Computed values

1. monoclinic TaNi<sub>3</sub>: HSE06+D3 volume per atom 11.5 A^3/atom [experiment: TaNi3 (Pmmn): volume 12.22 Å³/atom (diffraction)]